First-principles data

crystal; space group; system; method; remark; result; measured
orthorhombic Ti2CdZnMg2O8; No. 44; -; HSE06; -; atomic volume 11.2 Å^3/atom; -
trigonal Hf3S3SeTe2; No. 157; +3.38% shear strain between [11-20] and [0001]; r2SCAN+D3(BJ); without LO-TO splitting; top zone-centre optical mode 291 cm⁻¹; -
tetragonal AuCs5O2Te; No. 123; -; GAM; -; E_form -0.88 eV/atom; -
CaAg4P2; Cmmm; at 10 GPa; r²SCAN; -; "unit cell dimension a 4.013 angstrom; b lattice parameter 14.67 angstrom; lattice parameter c 3.986 angstrom; mass per unit volume 7.552 g/cm³; nearest-neighbor distance averaged over all atoms 2.499 angstrom; shortest Ag–neighbor distance in the first coordination shell 2.533 angstrom"; -
trigonal beryllium cadmium zinc selenide (Be3CdZn2Se6); No. 156; -; LDA; -; hole effective mass mh* harmonically averaged over directions 0.416 m_e; -
orthorhombic intermetallic W5Pt; No. 65; -; r²SCAN; -; bulk modulus B0 312 GPa; -
Mg2HgO3; C2/m; -; r²SCAN; -; highest Gamma-point phonon wavenumber of the calculated cell 707.0 cm⁻¹; -
rhombohedral Fe2KIO6; No. 146; -; SevenNet-0 (machine-learned potential); -; atomic volume 13.3 Å^3/atom; -
triclinic Al2GaInAsPSb2; No. 1; -; HSE06; -; mean interatomic distance between arsenic and its 4 nearest neighbouring atoms 2.544 angstrom; -
CdMg4O5; I-4m2; -; r²SCAN; without LO-TO splitting; top zone-centre optical mode 659 cm⁻¹; -
tetragonal Ge; No. 96; -; PBEsol; -; computed band gap Eg 0.42 eV; -
rhombohedral potassium yttrium niobium oxide (KY2NbO6); No. 146; -; PBEsol; -; ε(0) 15.3; -
hexagonal lanthanum nickel copper germanide (La2NiCuGe2); No. 187; -; PBEsol; -; resistivity ρ at 300 K 40.5 μΩ cm; -
tetragonal ordered Cd0.5Zn0.5Se; No. 115; +2% biaxial strain in the (001) plane, other dimensions held; HSE06; -; computed smallest direct gap 1.711 eV; unstrained Cd0.5Zn0.5Se (alloy, F-43m): band gap 2.1 eV (experimental value quoted from Adachi's 2009 compilation)
cubic calcium magnesium telluride (CaMg3Te4); No. 221; -; GLLB-SC; -; hole effective mass mh* harmonically averaged over directions 0.342 m_e; -
tetragonal cobalt silicide (Co4Si); No. 87; -; r²SCAN; -; magnetic moment 1.28 μB/atom; -